sulvanite-type copper tantalum sulfide by DFT (PBE) -> V/N 21.8 A^3/atom
body-centered cubic niobium metal by DFT (LDA) -> N(E) within ~0.2 eV of EF 1.442 states/eV per atom, average vF 5.873 10⁵ m/s
AgAlO2 (space group R-3m) by DFT (PBE) -> V/N 10.8 A^3/atom [experiment: AgAlO2 (P63/mmc): volume = 11.09 Å³/atom (diffraction)]
tetragonal zirconium orthosilicate (space group I4_1md), fixed GeSiO4 cell by vdW-DF2 -> calculated E_gap 3.42 eV [experiment: unstrained ZrSiO4 (body-centred tetragonal, I41/amd): band gap = 6.5 eV (approximate experimental value)]
Nb3Mn8Al (space group P3m1), -3% biaxial strain in the (0001) plane by DFT (PBEsol) -> calculated E_gap 0.00 eV
hexagonal manganese diboride (space group P6/mmm), ε_biax = -2.4% in the (11-20) plane by DFT (PBE) (remark: not the ground state) -> calculated E_gap 0.00 eV [experiment: unstrained MnB2 (P6/mmm): band gap = 0 eV (a metal, no gap)]
Ge4S2SeTe (space group Cm), -1.5% uniaxial strain along [001] by RPBE (remark: doubtful: it relaxed to a cell whose proportions differ from the given one's by over 8%) -> V/N 26.1 A^3/atom
Ti6IrPd (space group P-6m2) by SevenNet-l3i5 (machine-learned potential) -> formation energy -0.41 eV per atom
monoclinic ordered In0.5Ga0.5AlO3 (space group Cm), +3% (100) biaxial strain, out-of-plane dimension fixed by DFT (PBE) -> mean nearest-neighbour distance 1.897 angstrom, min. O–1NN distance 1.797 angstrom, longest O bond length in the first coordination shell 2.288 angstrom
monoclinic ordered Hf0.5Zr0.5O2 (space group Pc), P = 16 GPa by DFT (PBE) -> V/N 10.7 A^3/atom
Sc2In3AlN6 (space group Fmmm) by DFT (r2SCAN) (remark: doubtful) -> directionally averaged hole effective mass (harmonic mean) 0.597 m_e
monoclinic Ru-Pt-Rh-Al compound RuPtRh2Al8 (space group C2/m) by DFT (PBE) -> calculated E_gap 0.00 eV